Calculated properties

When rock-salt HgTe is calculated with GGA-PBE, the density of states at the Fermi level is 0.638 states/eV per atom and the mean Fermi velocity is 7.536 10⁵ m/s.
We ran r²SCAN on AlWTi in P6̄m2, hexagonal (external pressure of 5 GPa) and found that its density of states at the Fermi level is 0.394 states/eV per atom and its mean Fermi velocity is 5.465 10⁵ m/s.
We ran GGA-PBEsol on MAX-phase Ti₂CGe (uniaxial strain ∥ [0001]: -2.25%) (remark: doubtful) and found that its density of states at the Fermi level is 0.389 states/eV per atom.
We ran WC on face-centered cubic Co and found that its density of states at the Fermi level is 1.235 states/eV per atom, its mean Fermi velocity is 3.670 10⁵ m/s, its spin polarisation near the Fermi level is -74.65 % and its largest spin moment on one atom is 1.686 μB. Experimentally, Co (cubic close-packed (fcc), nanocrystalline, Fm-3m) has an ordered moment of 1.8 μB (film, 21.6 nm, for Co, 300 K, SQUID magnetometry).
When BiAuO₂ in P4mm, tetragonal (constrained to the AgBiO₂ lattice) is calculated with PBE+D3(BJ), the density of states at the Fermi level is 0.180 states/eV per atom and the mean Fermi velocity is 1.992 10⁵ m/s.
When C54 TiSi2 in Fddd (-1.6% biaxial strain in the (010) plane) is calculated with GGA-PBEsol, the density of states at the Fermi level is 0.374 states/eV per atom and the mean in-plane stress, positive in tension is -8.198 GPa.
When NiFe₄ in C2/m, monoclinic (-1.5% (100) biaxial strain) is calculated with GGA-PBE, the density of states at the Fermi level is 0.819 states/eV per atom, the spin polarisation near the Fermi level is -21.30 %, the largest spin moment on one atom is 2.422 μB, the energy relative to the unstrained cell is 3.939 meV/atom and the mean in-plane stress, positive in tension is -4.084 GPa.
We ran GGA-PBEsol on Al₂PtTi₃Hf₃ in Amm2, orthorhombic and found that its density of states at the Fermi level is 0.956 states/eV per atom.
When WK₂Cl₆ in Fm3̄m, cubic (external pressure of 1 GPa) is calculated with GGA-PBE, the density of states at the Fermi level is 1.374 states/eV per atom.
When AlGaNSb in Pmm2, orthorhombic is calculated with GGA-PBE, the density of states at the Fermi level is 0.339 states/eV per atom and the mean Fermi velocity is 7.617 10⁵ m/s.
We ran RPBE on Ti in Im-3m and found that its density of states at the Fermi level is 2.313 states/eV per atom and its mean Fermi velocity is 2.816 10⁵ m/s.
We ran optB88-vdW on CrNb₃N₄ in Imm2, orthorhombic and found that its density of states at the Fermi level is 0.363 states/eV per atom.
When CoTe in P6₃/mmc, hexagonal (+0.75% (0001) biaxial strain) is calculated with GGA-PBE, the density of states at the Fermi level is 0.871 states/eV per atom, the energy relative to the unstrained cell is 1.330 meV/atom and the mean in-plane stress, positive in tension is 1.565 GPa.
We ran DFT-LDA on HgMoTa₂ in Fm3̄m, cubic (external pressure of 4 GPa) (remark: doubtful) and found that its density of states at the Fermi level is 0.289 states/eV per atom and its mean Fermi velocity is 2.490 10⁵ m/s.
When BaGe in Cmcm, orthorhombic (+2% axial strain along [001] at fixed cross-section) is calculated with GGA-PBEsol, the density of states at the Fermi level is 0.333 states/eV per atom, the energy relative to the unstrained cell is 2.076 meV/atom and the uniaxial stress, positive in tension is 1.191 GPa.
We ran r²SCAN on CuZnAlSb2 in Pmmm and found that its density of states at the Fermi level is 0.404 states/eV per atom.